Simulation summary

ZnO [P63/mmc] by PBE+D3(BJ) (remark: without LO-TO splitting) -> highest-frequency Γ mode without LO–TO splitting 524 1/cm; vs measured: ZnO (P63mc): highest zone-centre phonon = 551.7 cm⁻¹ (single crystal, 10 K, inelastic neutron scattering)
Be2Mn [P63/mmc] by TPSS -> DOS near E_F (about ±0.4 eV) 0.650 states/eV per atom
HgC2Se2 [Pc] by PET-OMAD-S (machine-learned potential) (remark: without LO-TO splitting) -> highest-frequency Γ mode without LO–TO splitting 1505 1/cm
PtPdSi [F-43m], +3% uniaxial strain along [001], other dimensions held by PET-MAD-S 1.6 (machine-learned potential) -> lowest optical-branch frequency at the BZ center (negative for an imaginary mode) 142.6 1/cm